Simulation summary

Q: What does r2SCAN meta-GGA give for Cs1 I2 Li1 in P4/nmm, no. 129 ([001] axis strained uniaxially by -1.5%) (remark: without LO-TO splitting)?
A: The highest optical phonon frequency at Γ is 330 cm^-1.

Task: estimate the DFT-LDA result for Ge1 Ti1 Zn1 in P-6m2, no. 187 (remark: without LO-TO splitting).
Answer: highest optical phonon frequency at Γ 267 cm^-1

Task: estimate the DFT (PBEsol) result for Be1 Ge2 Mg1 P4 in I-4, no. 82 ((001)-plane biaxial strain: -2.4%) (remark: without LO-TO splitting).
Answer: highest optical phonon frequency at Γ 566 cm^-1

Task: estimate the PET-OMAD-S (machine-learned potential) result for S2 Ti1 in P4_2/mnm, no. 136 (remark: without LO-TO splitting).
Answer: highest optical phonon frequency at Γ 398 cm^-1

Q: What does PET-MAD-S 1.6 (machine-learned potential) give for Ge2 V1 in I4/mmm, no. 139 (sheared by +5.4% between the [001] and [110] axes) (remark: without LO-TO splitting)?
A: The highest optical phonon frequency at Γ is 271 cm^-1.

Task: estimate the SevenNet-l3i5 (machine-learned potential) result for Cd1 Mg1 Pb2 Sb4 in I-4, no. 82 (remark: without LO-TO splitting).
Answer: highest optical phonon frequency at Γ 223 cm^-1

Q: What does PBE0-1/3 give for Cl1 Cs1 F6 in R-3, no. 148 (remark: without LO-TO splitting)?
A: The highest optical phonon frequency at Γ is 602 cm^-1.

Q: What does PET-MAD-S 1.6 (machine-learned potential) give for Nb2 Ti1 in Cmcm, no. 63 (remark: without LO-TO splitting)?
A: The highest optical phonon frequency at Γ is 214 cm^-1.

Task: estimate the r2SCAN meta-GGA result for Cu1 In1 O2 in R-3m, no. 166 (using the CuTlO2 cell parameters) (remark: without LO-TO splitting).
Answer: highest optical phonon frequency at Γ 586 cm^-1
In experiments on unstrained Cu1 In1 O2 (3-layer polytype, R-3m), the highest zone-centre phonon is 678 cm⁻¹ (powder, Raman).

Q: What does r2SCAN meta-GGA give for ZrGe in Cmcm (+3% biaxial strain in the (001) plane) (remark: without LO-TO splitting)?
A: The highest optical phonon frequency at Γ is 241 cm^-1.

Task: estimate the r2SCAN meta-GGA result for Br3 Cs1 Pb1 in R-3c, no. 167 (under biaxial strain of +3% in the (0001) plane, other dimensions fixed) (remark: without LO-TO splitting).
Answer: highest optical phonon frequency at Γ 145 cm^-1

Task: estimate the HSE06 hybrid DFT result for Cs3 S4 Ta1 in I-43m, no. 217 (using the Tl3TaS4 cell parameters) (remark: without LO-TO splitting).
Answer: highest optical phonon frequency at Γ 440 cm^-1

Q: What does r2SCAN meta-GGA give for Ba4 Ge3 O10 in I4/mmm, no. 139 ([110] axis strained uniaxially by +0.75%) (remark: without LO-TO splitting)?
A: The highest optical phonon frequency at Γ is 606 cm^-1.

Task: estimate the DFT (PBEsol) result for N1 Si1 Zr2 in R-3m, no. 166 (remark: without LO-TO splitting).
Answer: highest optical phonon frequency at Γ 535 cm^-1

Task: estimate the DFT (PBEsol) result for CaTa2O6 in P4/mmm (remark: without LO-TO splitting).
Answer: highest optical phonon frequency at Γ 916 cm^-1

Q: What does MACE-MPA-0 (machine-learned potential) give for La3 Ru1 Zn2 in P4/mmm, no. 123 ((001)-plane biaxial strain: -2.4%) (remark: without LO-TO splitting)?
A: The highest optical phonon frequency at Γ is 113 cm^-1.

Task: estimate the PET-OMat-S (machine-learned potential) result for Sc2TeSe in P63/mmc (remark: without LO-TO splitting).
Answer: highest optical phonon frequency at Γ 248 cm^-1

Q: What does SOGGA give for RuCu3Al4 in P4/mmm (remark: without LO-TO splitting)?
A: The highest optical phonon frequency at Γ is 419 cm^-1.

Q: What does r2SCAN meta-GGA give for ScInW2N6 in Pm (-3% biaxial strain in the (100) plane) (remark: without LO-TO splitting)?
A: The highest optical phonon frequency at Γ is 995 cm^-1.

Q: What does N12 give for Nb1 O1 in Pm-3m, no. 221 ([111] axis strained uniaxially by +1%) (remark: without LO-TO splitting)?
A: The highest optical phonon frequency at Γ is 546 cm^-1.

Q: What does PET-OMAD-S (machine-learned potential) give for hcp Pd (remark: without LO-TO splitting)?
A: The highest optical phonon frequency at Γ is 225 cm^-1.

Q: What does r2SCAN meta-GGA give for Ba2 S1 Te1 in P4/mmm, no. 123 (remark: without LO-TO splitting)?
A: The highest optical phonon frequency at Γ is 134 cm^-1.

Q: What does PET-OMAD-S (machine-learned potential) give for In1 Ni1 Sb1 in F-43m, no. 216 (remark: without LO-TO splitting)?
A: The highest optical phonon frequency at Γ is 159 cm^-1.

Q: What does HSE06 hybrid DFT give for Cs1 N4 Rb1 V2 in F-43m, no. 216 ([110] axis strained uniaxially by +1%) (remark: without LO-TO splitting)?
A: The highest optical phonon frequency at Γ is 1088 cm^-1.

Q: What does r2SCAN+D3(BJ) give for Pt1 S2 Se2 Sn1 in C2/m, no. 12 ([001] axis strained uniaxially by -0.8%) (remark: without LO-TO splitting)?
A: The highest optical phonon frequency at Γ is 331 cm^-1.

Q: What does PET-MAD-S 1.6+D3(BJ) (machine-learned potential) give for Hg3 Te4 Zn1 in Pm, no. 6 ([100] axis strained uniaxially by -2.4%) (remark: without LO-TO splitting)?
A: The highest optical phonon frequency at Γ is 183 cm^-1.

Q: What does HSE06 hybrid DFT give for Ag1 Ba2 Cu1 Sb2 in P-6m2, no. 187 (using the Ba2AgCuAs2 cell parameters) (remark: without LO-TO splitting)?
A: The highest optical phonon frequency at Γ is 219 cm^-1.

Q: What does PET-OMAD-S (machine-learned potential) give for Au2 Ca1 Ga2 Sc1 in P-3m1, no. 164 (at 8 gigapascals) (remark: without LO-TO splitting)?
A: The highest optical phonon frequency at Γ is 263 cm^-1.

Task: estimate the DFT (PBEsol) result for Hg1 Mg1 N2 Sr1 in I4mm, no. 107 (remark: without LO-TO splitting).
Answer: highest optical phonon frequency at Γ 658 cm^-1

Q: What does DFT (PBEsol) give for Cu1 Nb1 O3 in C2/m, no. 12 ((100)-plane biaxial strain: -1.5%) (remark: without LO-TO splitting)?
A: The highest optical phonon frequency at Γ is 870 cm^-1.

Task: estimate the EAM (force field) result for CuAg in Fd-3m (remark: without LO-TO splitting).
Answer: highest optical phonon frequency at Γ 232 cm^-1

Q: What does DFT (PBEsol) give for Cl2 Cs1 in I4/mmm, no. 139 ([100] axis strained uniaxially by -0.5%) (remark: without LO-TO splitting)?
A: The highest optical phonon frequency at Γ is 346 cm^-1.